Computed values

With r2SCAN+rVV10, we obtain for Na2LaBiTe4 (P2/m) a calculated direct band gap of 1.75 eV and a calculated SOC-corrected band gap of 1.12 eV. Calculations on K3Ba2WO6 (P-1) with r2SCAN+U yield a calculated direct band gap of 1.22 eV and a calculated SOC-corrected band gap of 1.09 eV. With DFT-HSE06, we obtain for BiCuS (P1) a calculated direct band gap of 0.20 eV and a calculated SOC-corrected band gap of 0.00 eV. With DFT-HSE06, we obtain for Ba2CrAmO6 (Fm-3m) a calculated direct band gap of 2.37 eV. With DFT-r2SCAN, we obtain for La3GdZr4O14 (R-3m) a calculated direct band gap of 4.30 eV. With DFT-HSE06, we obtain for dipotassium sodium citrate (C6H5K2NaO7) (P-1) a calculated direct band gap of 6.39 eV and a calculated SOC-corrected band gap of 6.24 eV. With r2SCAN+U+rVV10, we obtain for RbMnAuCl6 (C2) a calculated direct band gap of 1.22 eV and a calculated SOC-corrected band gap of 1.21 eV. Calculations on Li2LaCeF8 (I-4) with DFT-HSE06 yield a calculated direct band gap of 4.87 eV. With DFT-HSE06, we obtain for Li3InH6 (P21/c) a calculated direct band gap of 3.90 eV and a calculated SOC-corrected band gap of 3.66 eV. Calculations on GaAlTe3 (Cc) with DFT-HSE06 yield a calculated direct band gap of 1.85 eV, a calculated SOC-corrected band gap of 1.22 eV and a calculated spin-orbit-corrected direct band-gap energy of 1.68 eV. With DFT-r2SCAN, we obtain for Na3Y3TeS8 (R-3m) a calculated direct band gap of 2.27 eV and a calculated SOC-corrected band gap of 2.01 eV. Calculations on AgAs2O6 (C2/m) with DFT-HSE06 yield a calculated direct band gap of 1.93 eV. With DFT-HSE06, we obtain for CsAg2CuS2 (C2/m) a calculated direct band gap of 3.16 eV and a calculated SOC-corrected band gap of 2.63 eV. Calculations on Na2LiF3 (Immm) with DFT-HSE06 yield a calculated direct band gap of 9.13 eV and a calculated SOC-corrected band gap of 9.12 eV. With DFT-r2SCAN, we obtain for Ba3ZnIrO6 (C2/c) a calculated direct band gap of 0.30 eV. Calculations on KMgBi (P4/nmm) with DFT-HSE06 yield a calculated direct band gap of 1.05 eV, a calculated SOC-corrected band gap of 0.44 eV and a calculated spin-orbit-corrected direct band-gap energy of 0.44 eV. In experiments on it, the band gap is 0.02 eV (single crystal, 5.2 K, scanning tunnelling spectroscopy).